Within r2SCAN+rVV10, Ti₂NbMoS₈ (space group Pmm2) ([100] axis strained uniaxially by -1%) is found to have a first-shell S bond distance (max.) of 2.483 Å and a strain averaged over the two transverse directions of 0.235 %.
Cs₂TaOI₅ (space group I4mm) was studied in HSE, where its average electron effective mass equals 1.00 m_e.
Within SevenNet-0 (machine-learned potential), CeLaCd₃Pb₃ (space group P-4m2) ((100) plane strained biaxially by -2.4%) is found to have an average volume per atom of 28 Å³ per atom.
MgAl₂HfO₆ (space group R3) was studied in r2SCANh, where its calculated lowest direct bandgap equals 6.873 eV.
Li₂MgCdN₂ (space group R3m) was studied in HSEsol, where its calculated band-gap energy equals 1.5 eV.
SnPt₂O₆ (space group C2/m) (shear strain of +4.5% between the [001] and [010] directions) was studied in SevenNet-l3i5+D3(BJ) (machine-learned potential), where its strain-induced change in total energy equals 3.299 meV/atom and its shear stress component equals 1.844 GPa.
ST12 Ge ((100) plane strained biaxially by -1.5%) was studied in HSE, where its average volume per atom equals 20 Å³ per atom. Experiment gives unstrained Ge (P43212) a volume of 20.45 Å³/atom (diffraction).
Within HSE12, rock-salt TaC (space group Fm-3m) (-3.6% biaxial strain in the (111) plane) is found to have an average volume per atom of 10 Å³ per atom. When unstrained TaC (Fm-3m) is measured, the volume is 11.04 Å³/atom (diffraction).
Within r2SCAN+rVV10, NiTa₂F₁₂ (space group P-1) is found to have an a of 4.928 Å, a b-axis lattice constant of 5.335 Å, a c lattice constant of 8.636 Å, a mass per unit volume of 5.570 g cm⁻³ and a mean distance to the closest neighbouring atom of 1.908 Å.
Within r²SCAN, Pd4Cu3Ga (space group I4/mmm) is found to have a near-Fermi-level density of states (DOS, window half-width ≈ 0.2 eV) of 0.243 states/eV per atom.
Ni2Ag6In (space group Immm) was studied in GGA-PBEsol, where its near-Fermi-level density of states (DOS, window half-width ≈ 0.2 eV) equals 0.379 states/eV per atom, its GH equals 38.55 GPa, its Young's modulus E in the Hill approximation equals 105.2 GPa, its Poisson's ratio (Voigt–Reuss–Hill average) equals 0.365, its aggregate compressional wave velocity VP equals 4.176 km/s and its transverse elastic wave velocity in the polycrystal equals 1.927 km/s.
Within GGA-PBEsol, Zr₃NiO (space group Cmcm) ([100] axis strained uniaxially by -1%) is found to have a calculated band-gap energy of 0.0 eV.
Within MACE-MPA-0 (machine-learned potential), Ca3GdNP2 (space group Immm) is found to have a GH of 42.84 GPa, a Young's modulus E in the Hill approximation of 105.8 GPa, a Poisson's ratio (Voigt–Reuss–Hill average) of 0.235, an aggregate compressional wave velocity VP of 5.789 km/s, a transverse elastic wave velocity in the polycrystal of 3.408 km/s and a θD^el of 396.9 K.
Within MACE-MPA-0 (machine-learned potential), Cr₈Ru (space group I4/mmm) ((001) plane strained biaxially by -1.5%) is found to have a strain-induced change in total energy of 7.412 meV/atom and a mean in-plane stress σ∥ (positive = tensile) of -6.580 GPa.
HfSiC₂ (space group P-4m2) was studied in r²SCAN, where its mass per unit volume equals 7.328 g cm⁻³, its mean distance to the closest neighbouring atom equals 1.997 Å, its a equals 3.301 Å, its c lattice constant equals 4.797 Å and its average Hf-site bond length (4 nearest neighbors) equals 2.139 Å.
RhCo₂Ir₂Al₅ (space group P4/mmm) was studied in optB88-vdW, where its net spin moment equals 0.1 μ_B/atom.